1. Ccce AuSn4(001) on R-3m Ba3V2O8(0001): r2SCAN+rVV10 (remark: this method failed a lab check: work of separation) interfacial work of separation 0.391 J m⁻²
2. Pnma LaAsTe(001) on Fm-3m RbI(100): r2SCAN+rVV10 interfacial work of separation 0.421 J m⁻², d_min (film–substrate) 3.41 Å, interfacial dipole energy 0.852 eV
3. P63/mmc Mg(0001) on P63/mmc CaIn2P2(10-12), fit 4: r2SCAN+rVV10 (remark: this method failed a lab check: work of separation) interfacial work of separation 1.19 J m⁻²
4. P4/mmm FePt(001) on R-3m YOF(0001): r2SCAN+rVV10 with HSE06 band edges (remark: this method failed a lab check: a barrier's change between two metals on one substrate) electron injection barrier 2.49 eV, hole injection barrier 4.17 eV
5. rhombohedral NiS (11-20)/cubic TaN (100): r2SCAN+rVV10 interfacial work of separation 1.93 J m⁻², d_min (film–substrate) 1.95 Å
6. P6/mmm SrPd5(0001) on C2/c Ta2O5(100): r2SCAN+rVV10 with HSE06 band edges (remark: this method failed a lab check: a barrier's change between two metals on one substrate) electron injection barrier 0.496 eV, hole injection barrier 4.19 eV
7. cubic LaRh2 (100)/trigonal Sb2Te (0001): r2SCAN+rVV10 interfacial work of separation 2.11 J m⁻², d_min (film–substrate) 2.54 Å, contact potential Vc -0.432 eV
8. zirconium selenide (Zr2Se) in P6_3/mmc: r2SCAN volume per atom 21.9 Å³/atom [measured: Zr2Se (Pnnm): volume = 19.98 Å³/atom (diffraction)]
9. TiSi2 (111) [Fddd]/TaN (10-11) [P-62m]: r2SCAN+rVV10 interfacial work of separation 2.55 J m⁻², d_min (film–substrate) 1.80 Å, contact potential Vc 0.494 eV
10. Sc/AlGaSb2 (001): r2SCAN with HSE06 band edges (remark: this method failed a lab check: a barrier's change between two contacts on one III–V crystal; this method failed a lab check: a barrier's change between two nitrides or other such compounds on Si or Ge) electron injection barrier 0.103 eV, hole injection barrier 0.745 eV
11. face-centered cubic Al (111) on a rhombohedral MgB9N (0001) substrate: r2SCAN+rVV10 with HSE06 band edges (remark: this method failed a lab check: a barrier's change between two metals on one substrate) electron injection barrier 0.776 eV, hole injection barrier 1.58 eV
12. cubic KHgF3 (110) on top of tetragonal CuGaSe2 (110): r2SCAN+rVV10 with HSE06 band edges valence-band edge of the film above that of the substrate -1.49 eV, conduction-band edge of the film above that of the substrate -0.688 eV